When brucite H2MgO2 (space group P-3m1) is calculated with r2SCAN+rVV10, the volume per atom is 7.8 Å³/atom. In experiments on it, the volume is 8.20 Å³/atom (diffraction). When SrCa2F6 (space group C2/m) is calculated with PET-MAD-S 1.6+D3(BJ) (machine-learned potential), the volume per atom is 14.2 Å³/atom. When Si-I is calculated with DFT-PBE, the volume per atom is 20.4 Å³/atom. In experiments on Si (Fd-3m), the volume is 20.02 Å³/atom (diffraction). When TiNbSi4 (space group Amm2) is calculated with PET-OMat-S (machine-learned potential), the volume per atom is 14.7 Å³/atom.